Computed values

hexagonal Na3Bi (space group P63/mmc) was studied in GW (G0W0@HSE06), where its calculated VBM–CBM gap equals 0.55 eV. Experiment gives Na3Bi (monolayer (single triple layer), (001) oriented, P63/mmc) a band gap of 0.44 eV (monolayer, film, 5 K, scanning tunnelling spectroscopy).
RbTlCo2Br6 (space group C2/c) was studied in r2SCAN+U+rVV10, where its closest Co–Br contact distance equals 2.37 Å, its closest Tl–Br contact distance equals 3.17 Å and its closest Rb–Br contact distance equals 3.49 Å.